Calculated properties

We ran DFT (LDA) on tetragonal O2SnZn (P4mm, #99) (remark: doubtful) and found that its electron effective mass is 0.33 m0.

We ran WC on orthorhombic Al3AsGa3P5 (Pmm2, #25) and found that its directionally averaged hole effective mass (harmonic mean) is 0.261 m0.

When rhombohedral BiMn2O6Ti (R3, #146) is calculated with WC, the net spin moment is 0.10 μB/atom.

When monoclinic ordered Sn0.25Ge0.125Si0.625 (Cm, #8) is calculated with GFN1-xTB (tight binding), the softest optical mode frequency at q = 0 (negative if unstable) is 31.19 cm-1.

We ran SevenNet-0 (machine-learned potential) on orthorhombic Ge2NiSi2V (F222, #22) (remark: without LO-TO splitting) and found that its highest phonon wavenumber at q = 0 (without LO–TO splitting) is 256 cm-1.

We ran DFT (r2SCAN) on orthorhombic ordered GaP0.25As0.5Sb0.25 (Pmm2, #25) (remark: doubtful: it includes the strain energy of another functional's geometry) and found that its formation energy per atom is -0.38 eV atom⁻¹.

We ran DFT (r2SCAN) on CsCl-type AlRu and found that its density of states N(E) averaged over approximately E_F ± 0.2 eV is 0.757 states/eV per atom, its ⟨v_F⟩ is 5.815 10⁵ m/s and its m.p. is 2633 K. When AlRu (Pm-3m) is measured, the melting point is 2050 °C, or 2323 K.

We ran DFT-PBEsol on Ti4NbN5 (R-3m) (+0.8% uniaxial strain along [0001]) and found that its average Poisson strain is -0.237 %.

We ran PET-OMat-S+D3(BJ) (machine-learned potential) on trigonal SSeZr (P3m1, #156) and found that its bulk modulus K is 40 GPa.

We ran LAK on monoclinic FeReS4 (P2/m, #10) and found that its calculated band-gap energy is 0.00 eV.

We ran DFT-PBE on CdHF (F-43m) (remark: doubtful; without LO-TO splitting) and found that its highest phonon wavenumber at q = 0 (without LO–TO splitting) is 484 cm-1.

When monoclinic ordered In0.6Al0.2Ga0.2As (Cm, #8) (+0.5% uniaxial deformation along [010]) is calculated with HSE06@PBE, the calculated band-gap energy is 0.84 eV.

When WTiO4 (I-4m2) (-2% biaxial strain in the (001) plane) is calculated with PET-MAD-S 1.6 (machine-learned potential), the strain energy per atom is 18.83 meV atom⁻¹ and the average in-plane stress (tensile positive) is -14.33 GPa.

We ran PET-OMAD-S (machine-learned potential) on trigonal ordered Ba0.5Sr0.5PtAs (P-3m1, #164) (-3% uniaxial deformation along [11-20]) and found that its strain energy per atom is 4.467 meV atom⁻¹ and its σ (uniaxial, tension positive) is -2.050 GPa.

When monoclinic ordered Sn0.5Ge0.5S0.25Te0.75 (Cm, #8) (biaxial ε_∥ = +2%, (010) plane) is calculated with DFT-PBE, the strain energy per atom is 4.164 meV atom⁻¹ and the average in-plane stress (tensile positive) is 1.171 GPa.

We ran DFT (r2SCAN) on monoclinic O8Si3Ti (C2/m, #12) and found that its formation energy per atom is -2.97 eV atom⁻¹.

When monoclinic Ge4Ni2PdTi (Pm, #6) is calculated with DFT (LDA), the density of states N(E) averaged over approximately E_F ± 0.2 eV is 0.641 states/eV per atom.

We ran RPBE on hexagonal Co3Ge2SiZr3 (P-6, #174) (remark: doubtful) and found that its formation energy per atom is -0.67 eV atom⁻¹.

When wurtzite InP is calculated with hybrid DFT (HSE06), the calculated lowest direct band-gap energy E_dir is 1.539 eV. When InP (P63mc) is measured, the band gap is 1.42 eV (nanostructure, 300 K, photoluminescence).

When tetragonal H6K2PbSn (P4/mmm, #123) is calculated with DFT (r2SCAN), the average volume per atom is 17.1 Å^3/atom.

We ran DFT-PBE on rhombohedral AlBPSb (R3m, #160) (remark: without LO-TO splitting) and found that its highest phonon wavenumber at q = 0 (without LO–TO splitting) is 659 cm-1.

When L12 FeNi3 (Pm-3m) (+1.5% uniaxial strain along [001], other dimensions held) is calculated with optB88-vdW (remark: doubtful), the ⟨v_F⟩ is 2.925 10⁵ m/s.

We ran DFT (r2SCAN) on monoclinic CrPtS4 (P2/m, #10) (biaxial ε_∥ = +3%, (100) plane) and found that its density of states N(E) averaged over approximately E_F ± 0.2 eV is 0.344 states/eV per atom, its spin polarization around the Fermi energy is 9.24 % and its highest spin magnetic moment among all atomic sites is 2.703 μ_B.

When hexagonal SSeSn (P63mc, #186) (biaxial ε_∥ = +1.5%, (0001) plane) is calculated with PBE+D3(BJ), the average volume per atom is 24.6 Å^3/atom.